DFT results

- RbCd4P2Bi (space group R-3m): PET-OMat-S (machine-learned potential) cell volume per atom 29.5 Å3/atom
- intermetallic ZrTa4Mo (space group Amm2), biaxially strained by +3% in the (010) plane: r²SCAN cell volume per atom 18.7 Å3/atom
- lead zirconium nitride PbZrN2 (space group R-3m): r²SCAN cell volume per atom 14.8 Å3/atom
- zincite (zinc(II) oxide): r²SCAN cell volume per atom 11.9 Å3/atom; vs observed: volume 11.90 Å³/atom (293 K, diffraction)